Computed values

## CsLaZr2O6 [Amm2, No. 38]
r2SCAN results
ΔEf: -3.43 eV atom⁻¹

## cubic LaAlO3 [Pm-3m], -2.25% biaxial strain in the (001) plane
HSE06@PBE results
calculated min. direct gap: 5.027 eV
expt.: unstrained LaAlO3 (R-3c): band gap = 5.6 eV (single crystal, optical measurement)

## RbCrF4 [P4/mbm, No. 127]
PBE+U results
ΔEf: -3.10 eV atom⁻¹

## TiPdPt2Si3Ge [Pm, No. 6]
PET-OMat-S (machine-learned potential) results
V/N: 15.8 Å³/atom